First-principles data

PBEsol gives NbPt in Amm2 (remark: without LO-TO splitting) a top optical phonon of 223 cm⁻¹.
HSE06 predicts that AgTaCl₆ in R3̄ (remark: without LO-TO splitting) has a top optical phonon of 380 cm⁻¹.
HSE06 gives TaWMo₄ in Cmmm (-3% biaxial strain in the (010) plane, other dimensions held) (remark: without LO-TO splitting) a top optical phonon of 311 cm⁻¹.
HSE12 predicts that rhombohedral Sb in R-3m (-1% biaxial strain in the (11-20) plane) (remark: without LO-TO splitting) has a top optical phonon of 173 cm⁻¹. In experiments on unstrained Sb (R-3m), the highest zone-centre phonon is 155.8 cm⁻¹ (single crystal, 7 K, femtosecond pump-probe reflectivity).
HSE06 predicts that Ca3SiO in Imma (+2% biaxial strain in the (001) plane, other dimensions held) (remark: without LO-TO splitting) has a top optical phonon of 369 cm⁻¹.
HSE06 gives NbNiSn in F-43m (at 3 GPa) (remark: without LO-TO splitting) a top optical phonon of 231 cm⁻¹.
r2SCAN predicts that BaCa₂P₂ in P3̄m1 (+1.5% uniaxial strain along [11-20]) (remark: without LO-TO splitting) has a top optical phonon of 245 cm⁻¹.
PET-OMat-S (machine-learned potential) predicts that Cu2CdSiS4 in Pc (on the lattice of Cu2ZnSiS4) (remark: without LO-TO splitting) has a top optical phonon of 530 cm⁻¹.